## Cd2 S1 Te1 [P3m1, No. 156]
PBE+D3 results
volume: 30.2 Å³/atom

## SnGeSiN4 [Pm]
PBE results
volume: 13.3 Å³/atom

## Ba2 Cu1 S3 [P6̄, No. 174]
CHGNet 0.3.0 (machine-learned potential) results
volume: 35.2 Å³/atom

## Mg2CdZn2O5 [R3m], +2% uniaxial strain along [11-20]
SevenNet-0+D3(BJ) (machine-learned potential) results
volume: 13.0 Å³/atom

## wurtzite magnesium sulfide
vdW-DF-cx results
volume: 22.7 Å³/atom
measured: MgS (Fm-3m): volume 17.61 Å³/atom (diffraction)

## Co3 Ge1 Si4 [R3, No. 146]
r2SCAN+rVV10 results
volume: 12.0 Å³/atom

## Li1 Nb1 S3 [R3c, No. 161]
PBE results
volume: 19.6 Å³/atom

## O5 V1 W1 [I4mm, No. 107], pressurized to 5 GPa
PBE results
volume: 16.3 Å³/atom

## Ta2 W3 [Fmmm, No. 69]
EAM (force field) results
volume: 16.6 Å³/atom

## orthorhombic lanthanum gallate
PBEsol results
volume: 11.8 Å³/atom
measured: volume 11.74 Å³/atom (diffraction)

## Cl2 I1 Tl3 [P6̄m2, No. 187]
PBE results
volume: 37.8 Å³/atom

## BaSrTi2O6 [P4mm], +1.5% biaxial strain in the (001) plane
rigid-ion Morse (force field) results
remark: doubtful
volume: 12.6 Å³/atom

## PbSi2C3 [I-4m2]
PBEsol results
volume: 12.5 Å³/atom

## Cr5 Mn1 O12 [C2, No. 5]
PBE+U results
volume: 13.5 Å³/atom

## L10 iron platinum, +1.6% (001) biaxial strain
SevenNet-0 (machine-learned potential) results
volume: 14.3 Å³/atom
measured: unstrained FePt (P4/mmm): volume 13.80 Å³/atom (diffraction)

## Cu1 Ga1 H6 K2 [Fm3̄m, No. 225], pressurized to 3 GPa
PBE results
volume: 10.6 Å³/atom

## rocksalt indium nitride [Fm3̄m, No. 225], +1.5% (001) biaxial strain
PBE results
volume: 13.3 Å³/atom
measured: unstrained InN (P63mc): volume 15.39 Å³/atom (diffraction)

## C15 ScNi₂, +0.5% (001) biaxial strain
PBE results
volume: 13.8 Å³/atom
measured: unstrained ScNi2 (Fd-3m): volume 13.84 Å³/atom (diffraction)

## Br2 F2 Ti1 [Cmmm, No. 65], -2% (010) biaxial strain
PET-OMAD-S+D3(BJ) (machine-learned potential) results
volume: 22.4 Å³/atom

## Mo1 N2 V1 [P3̄m1, No. 164], ε_[0001] = +2%, uniaxial
r²SCAN results
volume: 9.4 Å³/atom

## 1T-rhodium ditelluride [P3̄m1, No. 164]
RPBE results
volume: 26.2 Å³/atom
measured: RhTe2 (Pa-3): volume 22.27 Å³/atom (diffraction)

## As1 H18 Na3 P2 [P3̄m1, No. 164]
revPBE+D3 results
volume: 8.6 Å³/atom

## S3 Se1 Ti2 [P3m1, No. 156]
LDA results
volume: 18.0 Å³/atom

## Cu2 S1 Se1 [P6̄m2, No. 187]
AM05 results
volume: 15.6 Å³/atom